Formula; Symmetry; Functional; Volume [Å3/atom]; observed
C15 CeNi2; -; r²SCAN; 15.1; volume = 15.71 Å³/atom (diffraction)
Ni2Pt3Ga3; P63/mcm; r²SCAN; 13.6; -
ZrCo6Al5; Cmmm; r²SCAN; 12.3; -
Ta3Se2S4; P3m1; r2SCAN+rVV10; 21.1; -
LiEuGe2; Pnma; r²SCAN; 21.5; volume = 22.07 Å³/atom (200 K, diffraction)
BaAu2BiAs; P21/m; r2SCAN+rVV10; 25.6; -
Rb10Au4Se; R-3m; r²SCAN; 46.8; -
Ca3Mg2Ag7; R-3m; r²SCAN; 21.8; -